When the (100) surface of BaCuSeF in P4/nmm (6.2 Å film) is calculated with vdW-DF2, the ionization potential (IP) is 3.55 eV. As measured, BaCuSeF (P4/nmm) has an ionisation energy of 5.17 eV (film, XPS/UPS).
We ran TASK on the (110) surface plane of tetragonal BeCdO₂ in I4̄2d (6.5 Å thick film) and found that its ionization potential (IP) is 5.69 eV.
We ran HISS on the (112̄0) surface plane of trigonal CoF₆MgSn in P312 (8.0 Å thick film) and found that its ionization potential (IP) is 7.61 eV.
When the (110) surface plane of β-NOTa (7.0 Å thick film) is calculated with HSE12, the ionization potential (IP) is 6.26 eV.